Simulation summary

HSE06@PBE gives the (11-20) face of RbYS2 (rubidium yttrium sulfide) in R-3m, no. 166 (8.2 Å thick film) a calculated direct gap Eg,dir of 3.607 eV.
PBE0@PBE gives ordered Sr0.5Ca0.5F2(101) surface in P4/mmm, no. 123 (12.9 Å thick film) a calculated direct gap Eg,dir of 9.245 eV.
r2SCAN predicts that Hf1 O4 Si1(110) surface in I41/amd, no. 141 (11.7 Å thick film) has a calculated direct gap Eg,dir of 5.053 eV.
r2SCAN predicts that ordered AlP0.6As0.4 in Imm2, no. 44 has a calculated direct gap Eg,dir of 1.674 eV.
PBE gives monoclinic GaAlO3(100) surface in C2/m, no. 12 (11.7 Å thick film) a calculated direct gap Eg,dir of 3.143 eV. In experiments on GaAlO3 (alloy, R-3c), the band gap is 6.45 eV (film, XPS energy-loss onset).
HSE06@PBE gives a sheet of WSeTe in P-3m1 (2 layers) a calculated direct gap Eg,dir of 1.373 eV.
vdW-DF-cx predicts that GeBiSbTe4 in R3m has a calculated direct gap Eg,dir of 0.309 eV. In experiments on GeBiSbTe4 (trigonal, R-3m), the band gap is 0.2 eV.
HSE06 predicts that ordered Sc0.5Al0.5N(110) surface in P4/mmm, no. 123 (6.5 Å thick film) has a calculated direct gap Eg,dir of 2.248 eV.
HSE06@PBE gives the (001) face of Li9Bi2Sb (lithium bismuth antimonide) in Immm, no. 71 (14.0 Å thick film) a calculated direct gap Eg,dir of 1.329 eV.
PBE predicts that the (11-20) face of AlInO3 (aluminum indium oxide) in R3c, no. 161 (5.2 Å thick film) has a calculated direct gap Eg,dir of 1.487 eV.
HSE06@PBE predicts that ordered W0.25Mo0.75O3 in Cm, no. 8 has a calculated direct gap Eg,dir of 4.079 eV.
RPBE gives ordered In0.5Ga0.5N(11-20) surface in P3m1, no. 156 (5.0 Å thick film) a calculated direct gap Eg,dir of 0.739 eV. Experiment gives In0.5Ga0.5N (alloy, wurtzite, P63mc) a band gap of 1.75 eV (film, 295 K, optical absorption).
PBE0@PBE predicts that a two-dimensional structure of ordered In0.5Ga0.5S in R3m, no. 160 (1 layer thick) has a calculated direct gap Eg,dir of 3.675 eV.
PBE+D3 gives the (010) surface of chalcostibite CuSbS2 in Pnma (3.8 Å film) a calculated direct gap Eg,dir of 1.126 eV. Experiment gives bulk CuSbS2 (orthorhombic chalcostibite, Pnma) a smallest direct gap of 1.41 eV (powder, UV-VIS-NIR diffuse reflectance).
PBE0 predicts that the (100) face of Y2ScInN4 (yttrium scandium indium nitride) in I4/mmm, no. 139 (9.5 Å thick film) has a calculated direct gap Eg,dir of 1.979 eV.
PBE predicts that ordered Si1.5Ge0.5C(100) surface in Imm2, no. 44 (8.1 Å thick film) has a calculated direct gap Eg,dir of 0.364 eV.
PBE0@PBE predicts that the (110) surface of β-Y2Si2O7 in C2/m (16.1 Å film) has a calculated direct gap Eg,dir of 6.742 eV.
HSE06 gives a two-dimensional structure of orthorhombic GeS in Pnma, no. 62 (4-layer) a calculated direct gap Eg,dir of 1.955 eV. Experimentally, bulk GeS (Pnma) has a smallest direct gap of 1.6 eV (single crystal, room-temperature absorption).
PBE0@PBE predicts that a two-dimensional structure of Hf3 S4 Se2 in C2/m, no. 12 (1 layer thick) has a calculated direct gap Eg,dir of 2.448 eV.
HSE06 predicts that the (100) surface of Si3Ge2Sn in Imm2 (4.1 Å film, hydrogen-capped) has a calculated direct gap Eg,dir of 2.302 eV.
PBE predicts that a (10-10) film of GaN (about 8 Å thick) has a calculated direct gap Eg,dir of 1.768 eV.
HSE06@PBE gives C2 O4 Pb1 in P-1, no. 2 a calculated direct gap Eg,dir of 4.119 eV.
PBEsol predicts that the (110) surface of AgGaO2 in I-42d (3.6 Å film) has a calculated direct gap Eg,dir of 1.878 eV. Experiment gives bulk AgGaO2 (Pna21) a band gap of 2.2 eV (powder).
PBE predicts that trigonal Te(0001) surface (11.9 Å thick film) (remark: doubtful: the gap is so narrow that the bands may be crossed or inverted) has a calculated direct gap Eg,dir of 0.518 eV. As measured, bulk Te (P3121) has a band gap of 0.34 eV (crystalline Te).
HSE06 gives a two-dimensional structure of ordered InSe0.5S0.5 in P3m1, no. 156 (1 layer thick) a calculated direct gap Eg,dir of 2.703 eV.
PBE0@PBE gives the (10-10) face of ZnO (zinc oxide) (5.7 Å thick film) a calculated direct gap Eg,dir of 3.709 eV. Experimentally, bulk ZnO (wurtzite, P63mc) has a band gap of 3.4 eV (300 K).
r2SCAN+D4 predicts that Bi1 Sb1 Te3 in C2/m, no. 12 has a calculated direct gap Eg,dir of 0.267 eV.
PBE predicts that C2 Si1 Ti1 in P3m1, no. 156 has a calculated direct gap Eg,dir of 0.982 eV.
PBE gives the (11-20) surface of NaNbO3 in R3c (5.4 Å film) a calculated direct gap Eg,dir of 3.428 eV. When bulk NaNbO3 (Pbcm) is measured, the smallest direct gap is 4.45 eV (295 K, spectroscopic ellipsometry).
HSE06 predicts that a (001)-oriented film of InCl (indium chloride) (around 9 angstroms thick, outermost indium swapped out for gold) has a calculated direct gap Eg,dir of 4.066 eV.
r2SCAN predicts that Ge(111) surface (H-capped slab of thickness 10.0 Å) has a calculated direct gap Eg,dir of 0.601 eV.
LDA gives the (001) surface of rock-salt MgS in Fm-3m (15.5 Å film) a calculated direct gap Eg,dir of 2.877 eV.